Task: estimate the DFT (r2SCAN) result for Mg(OH)2·H2O (space group Cc).
Answer: mean atomic volume 8 A^3/atom

Task: estimate the DFT (r2SCAN) result for In2Cr6Se5S7 (space group Imm2).
Answer: mean atomic volume 22 A^3/atom

Experiment gives Ba3P14 (P21/c) a volume of 24.94 Å³/atom (diffraction).
Task: estimate the r2SCAN+rVV10 result for barium phosphide (Ba3P14) (space group P3).
Answer: mean atomic volume 26 A^3/atom

In the lab, WC (P-6m2) shows a volume of 10.32 Å³/atom (diffraction).
Task: estimate the r2SCAN+rVV10 result for tungsten carbide (WC) (space group Fm-3m).
Answer: mean atomic volume 10 A^3/atom